Computed values

Task: estimate the DFT (r2SCAN) result for CuPdO2 (Pmna).
Answer: calculated VBM–CBM gap 0.9 eV

Q: What does r²SCAN+U give for LiCdCoF6 (C2/c)?
A: The cell volume per atom is 12 Å³ per atom.

Task: estimate the r²SCAN+U result for Li2MnF5 (C2/c).
Answer: formation energy per atom -3.0 eV atom⁻¹

Task: estimate the DFT (r2SCAN) result for AcAlO3 (Pm-3m).
Answer: magnetic moment per atom 0.0 μB/atom

In experiments on GdOF (R-3m), the formation enthalpy is -1201 kJ/mol (powder, 298 K, oxide melt drop solution calorimetry).
Q: What does DFT (r2SCAN) give for GdOF (P-62m)?
A: The formation energy per atom is -4.0 eV atom⁻¹.

Experiment gives Li3BN2 (P42/mnm) a volume of 9.45 Å³/atom (diffraction).
Task: estimate the DFT (r2SCAN) result for γ-Li3BN2.
Answer: cell volume per atom 9 Å³ per atom

Task: estimate the DFT (r2SCAN) result for CaFe2PdO5 (P4/mbm).
Answer: site magnetic moment (max.) 3.60 μB, saturation magnetic polarisation Js 0.00 T and min(E_non-FM) − EFM -286 meV per magnetic atom

Q: What does hybrid DFT (HSE06) give for RbInSn2Se6 (P1)?
A: The calculated lowest direct bandgap is 2.19 eV.

Task: estimate the PBE0 result for BeSiO3 (Aem2).
Answer: cell volume per atom 11 Å³ per atom

Task: estimate the DFT (r2SCAN) result for SrPt2Cu3 (P6/mmm).
Answer: ρ 10.94 g cm⁻³, E_coh per atom 4.52 eV atom⁻¹ and electronic density of states at the Fermi level N(EF) 0.32 per eV per atom

Task: estimate the r²SCAN+rVV10 result for La6Pb2C (Fm-3m).
Answer: ρ 7.75 g cm⁻³ and E_coh per atom 4.89 eV atom⁻¹

Task: estimate the DFT (PBE) result for Ta3Sn (Pm-3n).
Answer: ρ 14.59 g cm⁻³, E_coh per atom 6.93 eV atom⁻¹ and electronic density of states at the Fermi level N(EF) 1.33 per eV per atom